- Bi3SbSe3Te3 (Cm): PET-OMAD-S (machine-learned potential) (remark: without LO-TO splitting) highest zone-center phonon 167 cm-1
- Pt2GeSi (P21/m): PET-OMat-S (machine-learned potential) (remark: without LO-TO splitting) highest zone-center phonon 375 cm-1
- Cd4HgTe5 (Imm2): Stillinger-Weber (force field) (remark: without LO-TO splitting) highest zone-center phonon 202 cm-1
- MgGeO₃ (#12): GGA-PBE (remark: without LO-TO splitting) highest zone-center phonon 787 cm-1 [experiment: MgGeO3 (R-3): highest zone-centre phonon = 719 cm⁻¹ (powder, 293 K, Raman spectroscopy)]